First-principles data

formula	space group	system	theory	volume [Å3/atom]	experiment
CaRu15C64O64	C2/m, No. 12	-	r2SCAN+rVV10	15	-
Cr2NbO6	P42/mnm	-	r2SCAN+U	10	-
Zr2CH	P3m1	no spin	r²SCAN	13	-
Si54O	R-3m, No. 166	non-spin-polarized	r²SCAN	20	-
Sr16Mn7Mo8AsO48	P1	-	r2SCAN+U	13	-
SrNi4Zn8	I4/mmm, No. 139	-	r²SCAN	14	-
TlSrO2	Cmmm, No. 65	-	r²SCAN	17	-
Pt4Cu5	I4/mmm, No. 139	-	r²SCAN	13	-
Ba2(O2)F2	Cmce, No. 64	-	HSE	18	-
Hf2Al4C5	R-3m, No. 166	-	r²SCAN	12	-
GdPd2O4	I4_1/a, No. 88	-	r²SCAN	12	-
Cu2B2TeS3	C2, No. 5	-	r²SCAN	16	-
Sr3Ga2O6	P2_1/c, No. 14	-	r²SCAN	16	-
LaZn3Si	I4mm	-	GGA-PBEsol	18	-
Pd2SnBi	Pmmn, No. 59	-	r²SCAN	21	-
HfSnO3	Amm2, No. 38	-	r2SCAN+rVV10	14	-
LiMn4O8	P2_12_12_1, No. 19	-	r2SCAN+U	11	LiMn4O8 (P213): volume 10.42 Å³/atom (293 K, diffraction)
Fe4Co8Ga3Si	R-3m, No. 166	-	r²SCAN	11	-
cementite-type Pd3P	-	-	r²SCAN	15	volume 14.35 Å³/atom (diffraction)
NiAuIn2	P-3m1	-	r2SCAN+rVV10	19	-
Tl2MoOF5	I4mm, No. 107	-	HSE06+D3	20	-
AlTeI	Pnma, No. 62	-	HSE	40	-
Lu3PdAl3Ge2	P-62m	-	r2SCAN+rVV10	18	-
Ag2MnGeTe4	I-4, No. 82	-	r²SCAN	31	-